InAlSb2 [R3m], neutral In interstitial, 28-atom cell by mBJ → calculated largest spacing between adjacent energy levels near the Fermi level 0.796 eV, calculated E_LUMO − E_HOMO 0.000 eV
Ni2In-type AlZr2, neutral Al vacancy, 36-atom cell, Zr-rich growth conditions by PET-OMat-S (machine-learned potential) → energy of formation 1.7 eV
Ga2GeSiO7 [Cm] by PBEsol → average high-frequency dielectric constant 3.696, static refractive index n(0) averaged over directions 1.923
NiAl2 [Immm], (001) surface, 16.0 Å film by r2SCAN → N(E) within ~0.2 eV of E_F 0.434 states/eV per atom
indium(II) telluride (InTe) [R3m], two-dimensional (2D) nanosheet, number of layers: 1 by PBE+D3 (remark: doubtful) → calculated band gap 1.4 eV; vs experiment: InTe (P63/mmc): band gap 2.1 eV (film, 1 layer, scanning tunnelling spectroscopy)
ZrSeTe [P3m1], two-dimensional (2D) nanosheet, number of layers: 1 by LDA → N(E) within ~0.2 eV of E_F 0.254 states/eV per atom
yttrium oxytelluride (Y2O2Te) [I4/mmm], (100) surface, 3.9-Å-thick slab by PBEsol → ⟨d_NN⟩ 2.273 Å, height difference between the highest and lowest nuclei in the film 3.049 Å, shortest interatomic contact 2.073 Å
ordered CdTe0.75S0.25 [P-43m] by MACE-MPA-0+D3(BJ) (machine-learned potential) → V/N 32 Å³/atom
full-Heusler Ru2CrSi, (110) surface, 8.3-Å-thick slab by PBEsol (remark: not the ground state) → magnetic moment per atom 0.5 μB/atom
ordered Ga0.4Al0.6P [Cm], (010) surface, 3.9-Å-thick slab by LDA → calculated minimum direct band gap 2.172 eV
BaCuInH6 [F-43m] by PBE+D4 (remark: doubtful: it includes the strain energy of another functional's geometry) → formation energy 0.0 eV atom⁻¹
ferroelectric lithium metatantalate, Ru atom occupying a Ta lattice site, 1 of 8 replaced by r2SCAN+D3(BJ) → M_tot per cell 3 Bohr magnetons, maximum local spin moment 1.501 Bohr magnetons
orthorhombic barium diiodide [Pnma], (010) surface, 8.2-Å-thick slab by HSE06@PBE → conduction band minimum below the vacuum level 2.7 eV
CdLi3Na3Br8 [C2/m] by PBEsol → electron band mass 0.37 m₀
Mg6SeTe5 [P-3m1], (10-10) surface, 10.7 Å film by PET-MAD-S 1.6+D3(BJ) (machine-learned potential) → surface formation energy 0.8 J/m²
1T-HfS2 [P-3m1], sheet, 2 layers by PBE0@PBE → calculated band gap 2.7 eV; vs experiment: HfS2 (P-3m1): band gap 2.06 eV (an indirect gap, at 20 K, by optical transmittance and thermoreflectance, on a single crystal)
ZrCo2Si2 [I4/mmm], Sb atom occupying a Si lattice site, 1 of 10 replaced by PET-MAD-S 1.6 (machine-learned potential) → substitution energy 2.1 eV
MgCd2Zn2Te5 [R3m] by LDA → calculated band gap 0.7 eV
In3Ag12Au [Pmmm] by LDA → N(E) within ~0.4 eV of E_F 0.299 states/eV per atom
ordered In0.5Ga0.5Se [P-3m1] by rev-vdW-DF2 → V/N 27 Å³/atom
HfNbS4 [P2/m], sheet, 3 layers by PBE+D3(BJ) → calculated band gap 0.0 eV
Hg2Mg [I4/mmm] by PBE → N(E) within ~0.2 eV of E_F 0.275 states/eV per atom, mean Fermi velocity ⟨v_F⟩ 10.28 10⁵ m/s
Li2VMoO4 [C2/m], (010) surface, 5.5 Å film by LDA → E_vac − E_F 3.5 eV
cobalt rhodium oxide (CoRh2O4) [I41/amd], In atom occupying a Co lattice site, 1 of 4 replaced by PBEsol → substitution energy -0.6 eV
tin(II) oxide (SnO), neutral Sn vacancy in a sheet, 36 atoms/cell by r2SCAN → E_vac − E_F 5.4 eV
stishovite (silicon(IV) oxide), (110) surface, 6.0-Å-thick slab by SevenNet-0 (machine-learned potential) → surface formation energy 0.9 J/m²; vs experiment: SiO2 (phase not stated): mean surface energy 0.287 J/m²
Ti2HfN3 [P-3m1] by PBE (remark: without LO-TO splitting) → highest-frequency Γ mode without LO–TO splitting 553 1/cm
InGa3Al4P6As2 [Pm] by PET-OMat-S+D3(BJ) (machine-learned potential) → V/N 21 Å³/atom
Ga4YLi [P-6m2], neutral Y-on-Ga antisite defect (7-fold site), 36 atoms/cell by PBE → mean radial shift ⟨Δr⟩ of the defect's first neighbours (negative if inward) 0.283 Å, maximum host-atom displacement 1.258 Å
WNbS4 [Cm], two-dimensional (2D) nanosheet, number of layers: 1 by LDA → N(E) within ~0.2 eV of E_F 0.497 states/eV per atom
MoWO2S2 [P-6m2], Sb atom occupying a Mo lattice site, biaxially strained by -1% in the ordered crystal's own (0001) plane, 1 out of 4 by r2SCAN → N(E) within ~0.4 eV of E_F 0.271 states/eV per atom
ordered In0.5Ga0.5N, (11-20) slab, approximately 8 Å thick, indexed in the ordered unit cell, with Sb on the outermost In sites by PBEsol → conduction band minimum below the vacuum level 3.7 eV